DFT results

Q: What does DFT-PBEsol give for Mg2La8In (001) (space group C2/m, no. 12) (15.2 Å thick film)?
A: The surface energy is 0.9 J/m².

Task: estimate the PET-OMat-S (machine-learned potential) result for Y3UBi4 (space group Pm-3m, no. 221).
Answer: shear modulus (Hill average) 25.73 GPa, Young's modulus (Hill average) 66.45 GPa, highest zone-centre vibration of the computed cell 137.4 cm⁻¹, energy of mixing from UBi and YBi in the Fm-3m structure 10.10 meV/atom, Poisson's ratio (Hill average) 0.291 and longitudinal speed of sound in a polycrystal 3.175 km/s

Q: What does DFT (r2SCAN) give for TiVCrMn (110) (space group F-43m, no. 216) (8.2 Å thick film)?
A: The surface energy is 2.9 J/m².

Q: What does r²SCAN+SOC give for HfAuCuIn (110) (space group F-43m, no. 216) (4.6 Å thick film)?
A: The density of states within about 0.2 eV of the Fermi level is 0.630 states/eV per atom.

Task: estimate the hybrid DFT (HSE06) result for YFe2O4 (space group C2/m, no. 12).
Answer: calculated widest gap near the Fermi level 1.450 eV, calculated gap between filled and empty levels 1.248 eV and largest spin moment on one atom 3.805 μB

Q: What does vdW-DF-C09 give for Mg2Sc3Zr (space group P4/mmm)?
A: The volume is 23 Å³ per atom.

Task: estimate the DD-r²SCANH result for HfS3 (space group P2_1/m, no. 11).
Answer: calculated widest gap near the Fermi level 2.314 eV and calculated gap between filled and empty levels 2.314 eV
Measurements on HfS3 (P21/m) find a band gap of 1.95 eV.

Task: estimate the PET-MAD-S 1.6 (machine-learned potential) result for SrMgPt2Zn (100) (space group I-4m2, no. 119) (4.2 Å thick film).
Answer: surface energy 1.0 J/m²

Task: estimate the hybrid DFT (HSE06) result for Ti3Bi (space group C2/c).
Answer: density of states within about 0.4 eV of the Fermi level 0.676 states/eV per atom

Task: estimate the DFT (LDA) result for IrAsTe (100) (space group Pmn2_1, no. 31) (5.9 Å thick film).
Answer: work function 5.2 eV

Task: estimate the DFT (r2SCAN) result for SrZn2P2 (101) (space group I4/mmm, no. 139) (11.2 Å thick film).
Answer: ionization potential 4.9 eV
Experiment gives SrZn2P2 (P-3m1) an ionisation energy of 5 eV (powder, photoelectron yield spectroscopy).

Q: What does hybrid DFT (HSE06) give for the (11-20) surface of Y2C (space group P-3m1) (3.5 Å film) (remark: doubtful: it includes the strain energy of another functional's geometry)?
A: The surface energy is 1.0 J/m².